OsC2O2I2 (No. 2) | r²SCAN+rVV10 | ρ 4.96 g/cm³ | atomization energy per atom 5.21 eV atom⁻¹
Li2GaTi2IrO8 (No. 19) | r²SCAN+U | ρ 5.78 g/cm³ | energy above the convex hull of competing phases 57 meV/atom
TbZr2Te4 (No. 12) | r2SCAN | bulk modulus K 53 GPa
Mg4Se3S (P-6m2), (11-28) surface | r²SCAN+rVV10 | surface energy per unit area 0.76 J m-2
Re5RuN2 (No. 10) | r2SCAN | ρ 18.18 g/cm³ | atomization energy per atom 6.76 eV atom⁻¹ | density of states at the Fermi energy 0.41 per eV per atom
cristobalite-type BPO4 | HSE06 | computed minimum direct energy gap 9.76 eV
Li4OCl2 (No. 139) | HSE06 | computed minimum direct energy gap 7.11 eV
BaPtI (No. 62) | r²SCAN+rVV10 | net spin moment 0.00 μB per atom
Li8Ca5MgSi4N12 (No. 10), gap: HSE06, wavelength: 589, thickness: 500 | r²SCAN with independent particles and HSE06's gap, at 589 nm | n at 589 nm (for ħω < direct E_g) 2.12 | refractive-index anisotropy Δn at 589 nm (when below the direct energy gap) 0.055
Sr24YSi7O8 (No. 6) | r²SCAN+rVV10 (remark: the magnetic order is undecided) | net spin moment 0.12 μB per atom
perovskite GdRhO3 | HSE06 | computed minimum direct energy gap 2.49 eV
LiTi16Ta5C14O9 (No. 1) | r2SCAN | formation energy per atom -1.71 eV atom⁻¹
BeSe (P63/mmc) | r²SCAN, harmonic | r2SCAN wavenumber of the lowest Γ-point optical phonon (negative when imaginary) -227 cm⁻¹ | r2SCAN wavenumber of the highest optical mode at Γ excluding the non-analytical term 514 cm⁻¹ | minimum r2SCAN phonon frequency at cell-doubling zone-boundary points (negative if imaginary) -190 cm⁻¹ | r2SCAN most negative phonon frequency (0 if no imaginary modes) -227 cm⁻¹ | r²SCAN maximum phonon frequency ω_max 514 cm⁻¹; vs experiment: BeSe (F-43m): highest zone-centre phonon = 501 cm⁻¹ (film, Raman scattering)
Zr8TiNbZn2Sb4 (C2) | r²SCAN+rVV10 | bulk modulus K 119 GPa
Ba2HoGaSe5 (No. 2) | HSE06 | ρ 5.62 g/cm³ | energy above the convex hull of competing phases 1 meV/atom
antifluorite Mg2Sn (No. 225) | r2SCAN | bulk modulus K 46 GPa; vs experiment: bulk modulus = 41.3 GPa (Voigt average from measured stiffnesses)
Ba9La2S12 (C2/m), K on Ba's site | r²SCAN+rVV10, against HSE06's band edges | energy of the defect's acceptor level (E_VBM = 0) 0.73 eV
Be(NO3)2 (No. 122) | r²SCAN+rVV10 | net spin moment 0.00 μB per atom
Pt3Te2 (No. 166) | r²SCAN+rVV10 | computed E_g 0.00 eV
Re4Te5S3 (No. 160) | r²SCAN+rVV10 | computed E_g 0.11 eV
Heusler Cu2HfAl, (221)-oriented surface | r2SCAN | surface energy per unit area 2.02 J m-2
Sr5Ge3H (No. 140) | r2SCAN | largest site-resolved magnetic moment 0.10 Bohr magnetons | μ_0M 0.04 T | absolute value of the spin polarization at E_F 62 % | energy of the lowest non-ferromagnetic order relative to the ferromagnetic state 7 meV per magnetic atom
Sc3MgB4H (P3m1) | r2SCAN (remark: the magnetic order is undecided) | net spin moment 0.00 μB per atom
RaIn2Te4 (No. 66) | r²SCAN+rVV10 | bulk modulus K 22 GPa